DFT results

Formula	Space group	System	Method	Result
Na8(O2)(PO4)2	No. 2	pH: 7	a Pourbaix diagram (r2SCAN, with tabulated energies of ions and oxides)	energy above the Pourbaix hull at pH = 7 and E = 1.23 V 0.40 eV per atom; atomic fraction lost to dissolution or gas evolution at pH 7 and 1.23 V (excluding O and H) 100 %; PBR based on oxygen-containing solid products (pH 7, 1.23 V) 0.0
Nd4CdS5F4	No. 129	-	DFT (r2SCAN)	mass density 5.82 g/cm³; E_hull (compound itself excluded from the hull) 95 meV per atom
tetragonal BiOI	-	-	DD-r2SCANH with spin-orbit coupling	offset of the lowest direct gap above the band gap computed with DD-r²SCANH 0.08 eV
PuFeC2(111) surface	No. 38	-	RPBE	RPBE molecular adsorption energy of N2 -0.23 eV